DFT results

CuNi₃Zn₄ [I4/mmm], (001) plane strained biaxially by +0.8% by PET-OMat-S (machine-learned potential) -> mean atomic volume 12.3 Å³/atom
YSc₄InN₆ [C2/m], (001) plane strained biaxially by +0.8% by PBEsol -> mean atomic volume 12.1 Å³/atom
ordered ZnSe₀.₄Te₀.₆ [I-4m2], under uniaxial strain of -3% in the [001] direction by PET-OMat-S+D3(BJ) (machine-learned potential) -> mean atomic volume 25.7 Å³/atom
HfTe₂ (hafnium ditelluride) [P-3m1] by PBE+D3(BJ) -> mean atomic volume 28.5 Å³/atom
hcp Mg [P63/mmc] by LDA -> mean atomic volume 21.6 Å³/atom [measured: volume = 23.79 Å³/atom (diffraction)]
ScYN2 [P4/mmm] by PBEsol -> mean atomic volume 12.8 Å³/atom
ZnSe (zinc selenide) by LDA -> mean atomic volume 21.8 Å³/atom [measured: volume = 22.76 Å³/atom (diffraction)]
Cs₂CoP₂O₇ [P-42₁m] by PBE+U -> mean atomic volume 17.9 Å³/atom
ordered Cd₀.₅Zn₀.₅O [I4₁/amd] by MACE-MPA-0 (machine-learned potential) -> mean atomic volume 12.0 Å³/atom
ordered Mg₀.₅Zn₀.₅Se₀.₂₅Te₀.₇₅ [Pm], (001) plane strained biaxially by +1% by PBEsol -> mean atomic volume 29.3 Å³/atom
Sr₂HfSnO₆ [P4/m] by MACE-MPA-0 (machine-learned potential) -> mean atomic volume 13.8 Å³/atom
Ba2CaPb3O9 [P-3m1] by r²SCAN -> mean atomic volume 15.5 Å³/atom
ZnHF [F-43m] by PBE+rVV10L -> mean atomic volume 10.1 Å³/atom
Cs₂LiAsI₆ [P4/mmm] by PET-MAD-S 1.6 (machine-learned potential) -> mean atomic volume 40.4 Å³/atom
AlNbO4 [Cmmm] by LDA -> mean atomic volume 10.1 Å³/atom
SiO2 [P6222], +0.5% uniaxial strain along [0001] by r²SCAN -> mean atomic volume 13.7 Å³/atom [measured: unstrained SiO2 (P6222): volume = 13.23 Å³/atom (diffraction)]
Ta₂Se₈I [I422], (001) plane strained biaxially by -1.6% by PBE -> mean atomic volume 27.3 Å³/atom
CdSnSeTe [R3m] by PBEsol -> mean atomic volume 26.6 Å³/atom
Cs₄BiTaH₁₂ [P-3m1] by PW91 -> mean atomic volume 20.1 Å³/atom
Co6Ir [P-3m1] by PET-OMat-S (machine-learned potential) -> mean atomic volume 11.6 Å³/atom
Ir [Fd-3m] by PBE -> mean atomic volume 15.6 Å³/atom [measured: Ir (Fm-3m): volume = 14.15 Å³/atom (diffraction)]
GaP (gallium phosphide), pressure: 4 GPa by PBE -> mean atomic volume 19.9 Å³/atom [measured: GaP (F-43m) at ambient pressure: volume = 20.24 Å³/atom (diffraction)]
Sr2VSbO6 [P4/mmm] by PET-OMat-S (machine-learned potential) -> mean atomic volume 13.1 Å³/atom
wurtzite Si₀.₅Ge₀.₅ [P6₃mc] by LDA -> mean atomic volume 20.6 Å³/atom